Crystal & Space group & Functional & Atomic volume [Å^3/atom] & expt. \\
\hline
CaThSe2 & R-3m, #166 & r2SCAN & 25.8 & - \\
AlB2-type MgB2 & P6/mmm & r2SCAN & 9.6 & volume 9.68 Å³/atom (diffraction) \\
Hg24Pb17Se11 & Cm, #8 & r2SCAN & 28.6 & - \\
O3-NaTiO2 & R-3m & r2SCAN & 10.6 & - \\
Na3BaMgSn & P4/nmm, #129 & r2SCAN & 37.7 & - \\
LuHgIn2 & P4/mmm, #123 & r2SCAN & 23.1 & - \\
Ir4ZnB3 & Pmmm & r2SCAN & 11.5 & volume 11.44 Å³/atom (diffraction) \\
FeOCl-type ZrNI & - & rev-vdW-DF2 & 24.3 & - \\
AgNO3·H2O & C2 & r²SCAN+D4 & 11.2 & - \\
Li3Ge4Br11 & C2, #5 & r²SCAN+D4 & 28.1 & - \\
Zn10As2S13 & Cm, #8 & r²SCAN+rVV10 & 20.6 & - \\
ScZrCoPt & F-43m, #216 & r2SCAN & 17.4 & - \\
LiNiAlSi & F-43m & r2SCAN & 11.7 & - \\
BaB8O6 & C2/m, #12 & r2SCAN & 11.1 & - \\
NaMoO3F & C2/m & HSE06 & 15.1 & - \\
LiBaInAs2 & I-4m2, #119 & HSE06 & 25.1 & - \\
BaN6 & P63/m & PBEsol & 24.0 & - \\
Hg3CdSe & P4/nmm & r²SCAN+rVV10 & 27.9 & - \\
La13Sc11O36 & P-1, #2 & r2SCAN & 13.7 & - \\
CsNa2Li2Cl5 & Amm2 & r2SCAN & 25.9 & - \\
PtGeO4 & I41md, #109 & r2SCAN & 10.1 & - \\
LiCu3S8 & C2/m, #12 & r2SCAN & 16.6 & - \\
ZrNiCuSn & F-43m, #216 & PBE & 16.2 & - \\
RbLiMg2F6 & P4/mmm & r2SCAN & 12.8 & - \\
Sr2PtZnGe2 & P-6m2, #187 & r²SCAN+rVV10 & 24.1 & - \\
MgIn2Te3 & I4/mmm & r²SCAN+rVV10 & 28.7 & - \\
Heusler HoPd2Sn & - & r2SCAN & 19.0 & volume 18.84 Å³/atom (diffraction) \\
ZrSn2O6 & P42/mnm, #136 & r2SCAN & 12.4 & - \\
ScSb & P63/mmc, #194 & r2SCAN & 25.8 & ScSb (Fm-3m): volume 24.87 Å³/atom (diffraction) \\
MgNiH2 & P4/mmm, #123 & r2SCAN & 8.4 & - \\
BaAg2O2 & I41/amd & HSE06+D3 & 17.7 & - \\
CaNiO2 & R-3m & r²SCAN+U & 11.1 & - \\